formula  symmetry  case  method  remark  result  experiment
AgInTe₂  #122  (110) surface, t_film = 6.8 Å  HSE06@PBE  -  electron affinity 4.10 eV  -
SnGeSe₄  #10  nanosheet, 2 layers thick  PBE+D3(BJ)  -  cleavage energy 0.38 J/m²  -
Zr₂Ni₂In  #127  -  PBE  -  volume 17.4 Å³ per atom  -
ZrTa4C5  R-3m  W substituting for Ta (site 2 of 2), 25% W  PBE  -  lattice constant a 3.182 Å; lattice constant c 38.98 Å; mean distance from the doped site to its 6 nearest neighbours 2.211 Å; change in volume per atom -1.329 %  -
orthorhombic SrSnO₃  #62  (001) surface, t_film = 11.6 Å  PBE  -  electron affinity 4.67 eV  -
Si₃H  -  nanosheet  PBEsol  -  electron affinity 3.84 eV  -
LaCuOSe  P4/nmm  neutral La vacancy, 32-atom cell, from the pure elements  MACE-MPA-0 (machine-learned potential)  -  formation energy 7.81 eV  -
TaNb₃  #225  -  PBE  -  bulk modulus 177 GPa  -
MnB₂  #191  Nᵢ⁰ defect, 24-atom supercell  WC  -  density of states within about 0.4 eV of the Fermi level 0.438 states/eV per atom; spin polarisation near the Fermi level -7.25 %; net spin moment of the cell 0.752 μB; largest spin moment on one atom 1.935 μB  -
In2Ga4As5Sb  P3m1  neutral As vacancy (site 1 of 5), 36-atom cell, from the pure elements  MS2  doubtful: it includes the strain energy of another functional's geometry  formation energy 3.32 eV  -
PtSTe  #156  (112̄0) surface, t_film = 3.8 Å  r2SCAN  doubtful: it includes the strain energy of another functional's geometry  surface energy 0.43 J/m²  -
GeAlAsSe  P4/mmm  (110) surface, 8.2 Å film  rVV10  doubtful: it includes the strain energy of another functional's geometry  surface energy 0.44 J/m²  -
FeB-type TiB  -  (001) surface, t_film = 6.8 Å  LDA  -  density of states within about 0.2 eV of the Fermi level 0.826 states/eV per atom  -
W  -  (111) surface, t_film = 6.4 Å  EAM (force field)  -  surface energy 3.33 J/m²  W (Im-3m): mean surface energy = 2.8 J/m² (solid-vapor surface)
BaSb2O6  P-31m  (11-20) surface, 10.8 Å film  r2SCAN  -  surface energy 1.16 J/m²  -
Pt₂GeSi  #51  (100) surface, t_film = 7.5 Å  PET-MAD-S 1.6 (machine-learned potential)  -  surface energy 0.64 J/m²  -
filled skutterudite LaFe₄P₁₂  -  Ru_Fe defect, dopant: Ru, 25%  LDA  -  density of states within about 0.4 eV of the Fermi level 0.253 states/eV per atom  -
defect stannite ZnIn2Se4  I-42m  (101) surface, 10.2 Å film  HSE06@PBE  -  calculated band gap 1.92 eV  ZnIn2Se4 (I-42m): band gap = 1.82 eV (film, 293 K, optical absorption)
Rb₄Al₃GaO₈  #115  -  SevenNet-0+D3(BJ) (machine-learned potential)  -  formation energy -2.42 eV per atom  -
LiC6  P6/mmm  neutral C vacancy, under -3% of biaxial strain in the (0001) plane, 42-atom cell  PW91  -  density of states within about 0.4 eV of the Fermi level 0.147 states/eV per atom  -
SnGeSSe  #26  nanosheet, 2 layers thick  LDA  doubtful  electron affinity 4.34 eV  -
PtNiGeSi  #99  (110) surface, t_film = 7.0 Å  PBEsol  -  work function 4.91 eV  -
WMo3Se2Te6  Pm  -  PBE+D3(BJ)  -  mean spacing of the layers 13.13 Å  -
CsCl-type NiMn  -  (110) surface, t_film = 10.1 Å  revPBE  doubtful: it includes the strain energy of another functional's geometry  surface energy 1.81 J/m²  -
CdHgCl₄  #12  nanosheet, 2 layers thick  PBE+D3(BJ)  -  cleavage energy 0.20 J/m²  -
SrCeO₃  #156  V_Sr⁰ defect, 45-atom host supercell, chemical potentials taken from the elemental phases  SevenNet-l3i5 (machine-learned potential)  -  formation energy 7.53 eV  -
Na₄SiO₄  #2  -  PBEsol  -  volume 12.9 Å³ per atom  volume = 12.71 Å³/atom (diffraction)
K  #229  -  PBEsol  -  volume 70.8 Å³ per atom  volume = 71.77 Å³/atom (66 K, diffraction)
rutile (TiO₂)  -  (100) surface, t_film = 11.5 Å  PW91  doubtful: it includes the strain energy of another functional's geometry  surface energy 0.65 J/m²  TiO2 (rutile, P42/mnm): mean surface energy = 2.2 J/m² (surface enthalpy)
Sn₂Si₃Ge₅  #8  V_Si⁰ defect (site 1 of 3), 30-atom host supercell, chemical potentials taken from the elemental phases  PBE  -  formation energy 0.67 eV  -
Mo₂SeTe₃  #156  -  rev-vdW-DF2  doubtful  lattice constant c 13.79 Å  -
L12-ordered CoPd₃  -  (111) surface, t_film = 4.5 Å  PBE  -  net magnetic moment 0.78 μB per atom  -